Simulation summary

SrAl₂Si₂O₈ (strontium aluminosilicate) [P-3], in the unit cell of BaAl₂Si₂O₈ by HSE06 → lowest ω_opt(Γ) (< 0 if imaginary) 69.90 cm⁻¹
NaBiTi₂O₆ (sodium bismuth titanate) [Imm2], in the unit cell of NaBiHf₂O₆ by PBEsol → lowest ω_opt(Γ) (< 0 if imaginary) -28.02 cm⁻¹, average high-frequency dielectric constant 5.837, directionally averaged long-wavelength refractive index 2.416 [experiment: NaBiTi2O6 (alloy, R3c): refractive index = 2.321 (film, transmission fringes)]
Ti₂Ag [I4/mmm], +2% strain along [100], no Poisson relaxation by LDA → lowest ω_opt(Γ) (< 0 if imaginary) 128.2 cm⁻¹
Na₂SnGeCl₆ [R3] by PET-MAD-S 1.6 (machine-learned potential) → lowest ω_opt(Γ) (< 0 if imaginary) 44.86 cm⁻¹